Calculated properties

formula & space group & functional & result & observed \\
\hline
NpNiLaO$_{6}$ & No. 163 & r2SCAN+U & calculated least direct gap 1.21 eV; calculated band gap with spin-orbit coupling 0.95 eV & - \\
Y2S3 & Ia-3 & r2SCAN+rVV10 & volume 25.4 Å³/atom & Y2S3 (P21/m): volume = 23.57 Å³/atom (293 K, diffraction) \\
Sc$_{8}$C$_{4}$N & No. 166 & DFT-r2SCAN & absorption of a small sphere in water (400 to 700 nm) 16 μm²/μm³; absorption of a small sphere in water (700 to 1350 nm) 5.5 μm²/μm³ & - \\
PdSe2Br & P2/m & DFT-r2SCAN & nearest neighbours (Se–Se) 2.35 Å; nearest neighbours (Pd–Se) 2.52 Å; nearest neighbours (Pd–Br) 2.69 Å & - \\
Sn$_{2}$CuPd$_{4}$Y & No. 166 & DFT-r2SCAN & electrons per atom (filled shells, Y 4d) 2.0; band centre from the Fermi level (filled shells, Y 4d) -2.95 eV; electrons per atom (filled shells, Pd 4d) 9.4; band centre from the Fermi level (filled shells, Pd 4d) -3.38 eV; electrons per atom (filled shells, Cu 3d) 9.8; band centre from the Fermi level (filled shells, Cu 3d) -2.50 eV & - \\
LaIrSn & P-62m & DFT-r2SCAN & colour CIELAB (L*) 75; colour CIELAB (a*) 3; colour CIELAB (b*) -3; colour CIELAB (C*) 4 & - \\
Al$_{23}$Ni$_{6}$La$_{4}$ & No. 12 & DFT-r2SCAN & resistivity times mean free path along worst axis 50.7 ×10⁻¹⁶ Ω m² & - \\
ScMnCuSe$_{3}$ & No. 11 & DFT-r2SCAN & distance to the next valence band of its spin 0.24 eV & - \\